Calculated properties

Task: estimate the r²SCAN result for NbON (space group I41md).
Answer: ΔE$_{f}$ -1.90 eV per atom

Task: estimate the r²SCAN result for Ca2Pt2Zn (space group Immm).
Answer: density 8.53 g/cm3, cohesive energy (E$_{coh}$) 4.35 eV per atom and DOS at E$_{F}$ 0.40 per eV per atom

Task: estimate the r2SCAN+rVV10 result for TaAgFr$_{2}$S$_{4}$ (space group C2).
Answer: volume 32.8 A^3/atom

Task: estimate the r2SCAN+rVV10 result for SrCsCl$_{3}$ (space group Cmcm).
Answer: volume 33.2 A^3/atom

Task: estimate the r²SCAN result for Mn$_{6}$Li$_{5}$N$_{6}$ (space group C2/m).
Answer: maximum local magnetic moment 3.01 μ_B, volume magnetization μ$_{0M}$ 0.00 T and magnitude of the spin polarization at the Fermi level 0.0 %

Task: estimate the r²SCAN result for AlFe$_{8}$Ge$_{3}$ (space group Pmm2).
Answer: maximum local magnetic moment 2.82 μ_B, volume magnetization μ$_{0M}$ 1.51 T, magnitude of the spin polarization at the Fermi level 45 % and energy of the lowest non-ferromagnetic order relative to the ferromagnetic state 33 meV per magnetic atom

Task: estimate the r2SCAN+U result for LaVO3 (space group Imma).
Answer: maximum local magnetic moment 1.46 μ_B and energy of the lowest non-ferromagnetic order relative to the ferromagnetic state -21.9 meV per magnetic atom
Experimentally, LaVO3 (distorted perovskite, Pnma) has an ordered moment of 1.3 μB (for V, neutron scattering).

Task: estimate the r²SCAN result for Zn2In2Te5 (space group C2).
Answer: density 5.55 g/cm3, ΔE vs. competing phases 14 meV/atom and cohesive energy (E$_{coh}$) 2.63 eV per atom

Task: estimate the r2SCAN+D4 result for PNH$_{4}$ (space group P4$_{1}$).
Answer: magnetic moment per atom 0.00 μB/atom

Q: What does r2SCANh give for Ba3HgTa2O9 (space group P-3c1)?
A: The calculated E$_{g}$ is 4.53 eV.

Task: estimate the HSE result for MnCN$_{2}$ (space group Pnma).
Answer: calculated direct band gap 4.01 eV

Q: What does r²SCAN give for PtNa$_{2}$P (space group P6$_{3}$/mmc)?
A: The ΔE$_{f}$ is -0.53 eV per atom.

Task: estimate the r2SCANh result for α-Li$_{3}$BN$_{2}$.
Answer: ΔE$_{f}$ -0.96 eV per atom
Experimentally, it has a formation enthalpy of -534 kJ/mol, or -0.923 eV per atom (give or take 0.029).

Task: estimate the r2SCAN+U result for Lu4Fe3O12 (space group C2).
Answer: volume 11.5 A^3/atom

Q: What does r²SCAN give for AlScLa$_{2}$O$_{6}$ (space group R$\bar{3}$)?
A: The volume is 12.1 A^3/atom.

Task: estimate the r²SCAN result for BaCd$_{2}$As$_{2}$O$_{8}$ (space group R$\bar{3}$).
Answer: calculated direct band gap 2.68 eV

Task: estimate the r2SCAN+rVV10 result for Bi$_{4}$Mg$_{3}$La$_{2}$ (space group P$\bar{3}$m1).
Answer: magnetic moment per atom 0.00 μB/atom

Q: What does r²SCAN give for CuPdO2 (space group I4122)?
A: The transport spin polarization for the optimal current direction is 0.0 %, the maximum altermagnetic splitting ΔE$_{max}$ is 0.00 eV, the mean altermagnetic spin-splitting energy ⟨ΔE⟩ is 0.000 eV and the energy gain of the most stable altermagnetic configuration over the lowest non-altermagnetic one is -3.7 meV per magnetic atom.

Q: What does G0W0 from r2SCAN give for Ga$_{4}$Sr$_{3}$O$_{9}$ (space group P$\bar{1}$)?
A: The calculated minimum direct gap minus fundamental gap from G0W0, excluding exciton binding is 0.06 eV.

Q: What does PBEsol+DMFT at 600 K with a fixed double counting give for LaNiO3 (space group R-3c) (double counting: fixed, kelvin: 600)?
A: The DMFT magnetic-ion character of the band-edge states (lesser of the two edge values, 0 if there is no gap or a broad band defines it) is 0.0 %.

Task: estimate the r²SCAN result for PbB$_{6}$O$_{10}$ (space group C2).
Answer: magnetic moment per atom 0.00 μB/atom

Task: estimate the G0W0 from r2SCAN result for TiLi$_{2}$Cs$_{2}$O$_{4}$ (space group P$\bar{1}$).
Answer: calculated minimum direct gap minus fundamental gap from G0W0, excluding exciton binding 0.12 eV

Task: estimate the HSE result for wurtzite CoO (space group P63mc).
Answer: maximum local magnetic moment 2.48 μ_B, volume magnetization μ$_{0M}$ 0.00 T and energy of the lowest non-ferromagnetic order relative to the ferromagnetic state -55 meV per magnetic atom
Experimentally, CoO (Fm-3m) has an ordered moment of 3.864 μB (for Co, 100 K, neutron powder diffraction).

Task: estimate the r2SCAN+U result for CrPdAgF$_{6}$ (space group F$\bar{4}$3m).
Answer: volume 14.6 A^3/atom